r²SCAN gives LaPt4Al3 intermetallic in R-3m a cell volume per atom of 17.7 Å³/atom.

HSE12s gives NbNi2Zn3 intermetallic in P4/mmm a computed band gap Eg of 0.00 eV.

mBEEF gives Mn2CoGa intermetallic in F-43m ((001) plane strained biaxially by +2.4%) a cell volume per atom of 12.8 Å³/atom.

r2SCAN+rVV10 gives Ga2Al4N5P in P3m1 ((11-20) plane strained biaxially by +0.75%) a cell volume per atom of 12.1 Å³/atom.

WC predicts that ordered RbVBr1.5Cl1.5 in Pm (remark: not the ground state) has a magnetization M of 0.60 Bohr magnetons per atom.

r²SCAN predicts that α-gallium oxide in R-3c (+3% biaxial strain in (10-10), no Poisson relaxation) has a mean nearest-neighbour (NN) spacing of 1.958 Å, a smallest first-neighbour distance of gallium of 1.953 Å and a longest Ga–neighbour distance in the first coordination sphere of 2.144 Å.

revTPSS gives ordered Mg0.5Cd0.5S0.5Te0.5 in P3m1 a computed band gap Eg of 0.88 eV.

HSE06 gives HgZnSeTe in R3m a cell volume per atom of 29.2 Å³/atom.

r²SCAN gives ordered CaCuSb0.25As0.75 in I4mm a cell volume per atom of 20.3 Å³/atom.

LDA gives Pb3CdS4 (lead cadmium sulfide) in C2/m (remark: without LO-TO splitting) a highest-frequency Γ mode without LO–TO splitting of 247 cm-1.

rMS-RPBEl predicts that RbBaSrO6I in R3 (remark: doubtful: it includes the strain energy of another functional's geometry) has a formation enthalpy of -1.55 eV/atom.

r²SCAN predicts that calcium pyroantimonate in P-1 has a cell volume per atom of 14.9 Å³/atom. As measured, Ca2Sb2O7 (Fd-3m) has a volume of 12.27 Å³/atom (diffraction).

PBE0 gives Hg3SSe2 in P3m1 (-0.8% uniaxial strain parallel to [11-20]) a cell volume per atom of 28.1 Å³/atom.

r²SCAN gives Mg2Sc2Cu3 intermetallic in R-3m a ρab (phonon-limited, 300 K) of 34.08 uOhm cm, a phonon resistivity ρph parallel to c at T = 300 K of 23.13 uOhm cm, an electron-phonon coupling strength λ of 0.347 and an electron mean free path λ (300 K) of 6.091 nm.

PET-OMAD-S (machine-learned potential) predicts that scandium digermanide in Cmcm (+2.4% uniaxial strain parallel to [001]) has a lowest zone-center optical phonon frequency (negative if imaginary) of 77.32 cm-1.

optPBE-vdW predicts that MgV2Cl6 in C2/m (remark: not the ground state) has a cell volume per atom of 22.3 Å³/atom.

r²SCAN predicts that LaPtGe (lanthanum platinum germanide) in I4_1md has a mass density of 9.754 g/cm^3, a mean nearest-neighbour (NN) spacing of 2.747 Å, a lattice parameter a of 4.294 Å, a c-axis length of 15.02 Å and a mean distance d_avg of the 3 nearest atoms from the Pt site of 2.491 Å. When LaPtGe (I41md) is measured, a = 4.266, c = 14.955 Å (powder XRD).

OFR2 gives Lu2PtPd in Fm-3m a cell volume per atom of 19.5 Å³/atom.

LDA gives Rb2SBr4 in I4/mmm (remark: without LO-TO splitting) a highest-frequency Γ mode without LO–TO splitting of 247 cm-1.

HSE06 gives In2MnZnF6 (indium manganese zinc fluoride) in Fm-3m ((110) plane strained biaxially by -1%) a maximum spin magnetic moment on a single atom of 4.466 μB, a strain energy Es of 0.964 meV per atom and a half-trace of the in-plane stress tensor (compression negative) of -1.051 GPa.

PBEsol predicts that BaB2GeO6 in R-3 (-0.75% uniaxial strain parallel to [0001]) has a strain energy Es of 0.160 meV per atom and a uniaxial stress (tension positive) of -0.583 GPa.

DD-RSH-CAM gives RbLiGeF6 in P312 (+2.4% shear, axes [0001] and [1-100]) a computed band gap Eg of 13.97 eV.

optB86b-vdW predicts that L12 Au3Ni (remark: without LO-TO splitting) has a highest-frequency Γ mode without LO–TO splitting of 172 cm-1.

BEEF-vdW gives Li3BiSe3S in Cm an electron band mass of 0.60 mₑ.